First-principles data

Cr-Ir compound CrIr3 [Pm-3m]
functional: BEEF-vdW
second-order elastic constant C12: 190.2 GPa
second-order elastic constant C44: 252.7 GPa
maximum spin magnetic moment on a single atom: 1.869 μ_B
Hill-averaged Poisson ratio: 0.214
speed of sound (longitudinal, polycrystalline): 5.537 km s⁻¹
transverse wave speed c_T in a polycrystalline solid: 3.341 km s⁻¹

Fe-In compound Fe2In [P-3m1], cell parameters taken from Fe2Al
functional: PBEsol
second-order elastic constant C12: 246.0 GPa
second-order elastic constant C13: 201.5 GPa
second-order elastic constant C33: 559.8 GPa
second-order elastic constant C44: 93.26 GPa
maximum spin magnetic moment on a single atom: 2.150 μ_B
Hill-averaged Poisson ratio: 0.373

strontium chromium oxide SrCrO2 [P4/mmm], cell parameters taken from SrCuO2
functional: PBEsol
second-order elastic constant C12: 147.2 GPa
second-order elastic constant C13: 72.29 GPa
second-order elastic constant C33: 134.9 GPa
second-order elastic constant C44: 74.48 GPa
maximum spin magnetic moment on a single atom: 2.544 μ_B
Hill-averaged Poisson ratio: 0.259

Fe-Co-Ni compound Fe2CoNi [P4/mmm]
functional: PBEsol
second-order elastic constant C12: 133.0 GPa
second-order elastic constant C13: 182.9 GPa
second-order elastic constant C33: 256.2 GPa
second-order elastic constant C44: 139.4 GPa
maximum spin magnetic moment on a single atom: 2.511 μ_B
Hill-averaged Poisson ratio: 0.323

V-Al compound VAl2 [I4/mmm]
functional: r2SCAN
remark: not the ground state
second-order elastic constant C12: 122.7 GPa
second-order elastic constant C13: 99.22 GPa
second-order elastic constant C33: 166.3 GPa
second-order elastic constant C44: 118.9 GPa
maximum spin magnetic moment on a single atom: 0.846 μ_B
Hill-averaged Poisson ratio: 0.317

neptunium phosphide NpP [Fm-3m]
functional: PBEsol
second-order elastic constant C12: 13.63 GPa
second-order elastic constant C44: 7.58 GPa
maximum spin magnetic moment on a single atom: 3.134 μ_B
Hill-averaged Poisson ratio: 0.346
measured: ordered moment 2.2 μB (for Np)

Ni
functional: PBEsol
second-order elastic constant C12: 184.0 GPa
second-order elastic constant C44: 147.7 GPa
maximum spin magnetic moment on a single atom: 0.616 μ_B
transverse wave speed c_T in a polycrystalline solid: 3.355 km s⁻¹
elastic Debye temperature θ_D: 511.4 K
measured: C12 147 GPa (single crystal, bulk value, ultrasonic), C44 118.5 GPa (298 K), ordered moment 0.6 μB (fcc, for Ni, 0 K, neutron diffraction), transverse speed of sound 2.96 km/s (polycrystal, 293 K), Debye temperature 450 K (calorimetric, low-temperature limit)

Mn-Cu-Ga compound MnCu2Ga [Fm-3m], initialized in the I4/mmm phase
functional: r2SCAN
second-order elastic constant C12: 122.1 GPa
second-order elastic constant C44: 94.11 GPa
maximum spin magnetic moment on a single atom: 3.884 μ_B
energy per atom referenced to the Fm-3m structure: 0.65 meV/atom
Hill-averaged Poisson ratio: 0.366

inverse Heusler Fe2CoSi [F-43m]
functional: r2SCAN
second-order elastic constant C12: 174.0 GPa
second-order elastic constant C44: 163.5 GPa
maximum spin magnetic moment on a single atom: 2.825 μ_B
Hill-averaged Poisson ratio: 0.279
speed of sound (longitudinal, polycrystalline): 6.910 km s⁻¹
transverse wave speed c_T in a polycrystalline solid: 3.824 km s⁻¹

Fe-Pt-Zn compound FePt2Zn [P4/mmm]
functional: PBEsol
second-order elastic constant C12: 105.6 GPa
second-order elastic constant C13: 180.2 GPa
second-order elastic constant C33: 279.4 GPa
second-order elastic constant C44: 108.1 GPa
maximum spin magnetic moment on a single atom: 2.960 μ_B
Hill-averaged Poisson ratio: 0.320

CoNi2Ga [P4/mmm]
functional: PBEsol
second-order elastic constant C12: 194.0 GPa
second-order elastic constant C13: 174.3 GPa
second-order elastic constant C33: 283.7 GPa
second-order elastic constant C44: 124.5 GPa
maximum spin magnetic moment on a single atom: 1.200 μ_B
magnetocrystalline anisotropy energy (MAE, easy axis positive): 0.084 meV/atom

manganese cobalt silicide MnCoSi [I4mm]
functional: PBEsol
second-order elastic constant C12: 128.3 GPa
second-order elastic constant C13: 202.4 GPa
second-order elastic constant C33: 269.6 GPa
second-order elastic constant C44: 158.3 GPa
maximum spin magnetic moment on a single atom: 1.825 μ_B
Hill-averaged Poisson ratio: 0.305
measured: MnCoSi (TiNiSi type, Pnma): ordered moment 2.6 μB (for Mn)